DFT (PBE) gives cubic tantalum(III) nitride in F-43m, No. 216 (on the lattice of HfN) (remark: without LO-TO splitting) a highest zone-center phonon of 251 cm⁻¹.
DFT (PBEsol) gives orthorhombic In6PNAs4 in Pmm2, No. 25 (-2.4% biaxial strain in the (001) plane) a lattice constant a of 4.042 Å, a lattice constant b of 12.26 Å, a lattice constant c of 5.977 Å, a density of 5.796 g/cm³, a mean distance to the nearest neighbour of 2.435 Å and a shortest distance from As to its first shell of neighbours of 2.588 Å.
PET-OMat-S (machine-learned potential) gives rhombohedral Mg2CdZn5S8 in R3m, No. 160 a bulk modulus of 62 GPa.
DFT (PBEsol) gives B2 CoGa (+1.6% uniaxial strain along [111]) a volume of 11.7 Å³ per atom. Experimentally, unstrained CoGa (Pm-3m) has a volume of 11.98 Å³/atom (diffraction).
GW (G0W0@PBE) gives tetragonal RbMg2AsSe in I-4m2, No. 119 (-1.5% biaxial strain in the (001) plane) a calculated band gap of 1.62 eV.
PET-MAD-S 1.6 (machine-learned potential) predicts that rhombohedral KRbSn2O3 in R-3m, No. 166 (-0.8% biaxial strain in the (0001) plane) has a volume of 22.3 Å³ per atom.
PET-OMat-S (machine-learned potential) predicts that cubic Ca3AsSb in Pm-3m, No. 221 (+1.2% uniaxial strain along [110]) has a volume of 33.4 Å³ per atom.
PBE+U gives orthorhombic Ag2TiCrO4 in Imma, No. 74 a magnetic moment of 0.00 μB per atom.
r2SCAN meta-GGA gives rhombohedral PbMg4SeTe4 in R3m, No. 160 a volume of 34.3 Å³ per atom.
DFT (PBE) predicts that trigonal TaNb2MoCo8 in P3m1, No. 156 has a density of states within about 0.4 eV of the Fermi level of 1.489 states/eV per atom, a spin polarisation near the Fermi level of -11.81 % and a largest spin moment on one atom of 1.161 μB.
SCAN gives TiMoN2 in P-6m2 a density of states within about 0.2 eV of the Fermi level of 0.271 states/eV per atom and a mean Fermi velocity of 2.235 10⁵ m/s.
PW91 gives monoclinic Cs5RbBr6 in P2/m, No. 10 (-0.8% uniaxial strain along [100]) an energy relative to the unstrained cell of 0.166 meV/atom and a uniaxial stress, positive in tension of -0.169 GPa.
PW91 gives orthorhombic SrAg2 in Imma, No. 74 a density of states within about 0.2 eV of the Fermi level of 0.366 states/eV per atom.
DFT (PBE) predicts that tetragonal ordered CdS0.5Te0.5 in P4/mmm, No. 123 has a density of states within about 0.2 eV of the Fermi level of 0.220 states/eV per atom and a mean Fermi velocity of 4.985 10⁵ m/s.
r²SCAN+rVV10 gives monoclinic Ni2AuAg in C2/m, No. 12 (spins alternating (010) planes) a density of states within about 0.4 eV of the Fermi level of 0.917 states/eV per atom and a largest spin moment on one atom of 0.569 μB.
rSCAN gives tetragonal lithium cobaltate in P4/mmm, No. 123 a magnetic moment of 0.76 μB per atom.
DFT (PBE) gives a sheet of Mo2Se2TeS (+3% biaxial strain in its plane) a lowest optical phonon at the zone centre (negative if imaginary) of 92.04 cm⁻¹.
DFT (PBE) predicts that orthorhombic Rb2MnTe2 in Ibam, No. 72 has a volume of 40.7 Å³ per atom. In experiments on it, the volume is 39.08 Å³/atom (diffraction).
SevenNet-0 (machine-learned potential) predicts that B2NSb in P-6m2 (remark: doubtful: it includes the strain energy of another functional's geometry) has a formation energy of 1.68 eV per atom.
DFT (PBEsol) gives delafossite CuAlO2 in R-3m (+1.6% biaxial strain in the (0001) plane, other dimensions held) (remark: doubtful) a hole mass (harmonic mean over directions) of 2.664 m_e. As measured, unstrained CuAlO2 (delafossite 3R, R-3m) has a hole mass of 0.9 m_e (single crystal, in the basal plane, 300 K, ARPES).
DFT (PBEsol) predicts that ZnTe in F-43m (+0.75% biaxial strain in the (001) plane) has a density of 5.699 g/cm³, a mean distance to the nearest neighbour of 2.634 Å, a shortest distance from Zn to its first shell of neighbours of 2.634 Å, a longest distance from Zn to its first shell of neighbours of 2.634 Å and a strain normal to the (001) plane of -0.850 %. When unstrained ZnTe (zincblende, F-43m) is measured, the density is 5.636 g/cm³.
MACE-MPA-0 (machine-learned potential) gives monoclinic CuCd2GaTe4 in Cm, No. 8 a formation energy of -0.36 eV per atom.
DFT-LDA gives orthorhombic Cs2HgS2 in Pbam, No. 55 an electron effective mass of 0.50 electron masses.
DFT-LDA gives hexagonal Ni2Sn in P63/mmc, No. 194 a lowest optical phonon at the zone centre (negative if imaginary) of 64.63 cm⁻¹.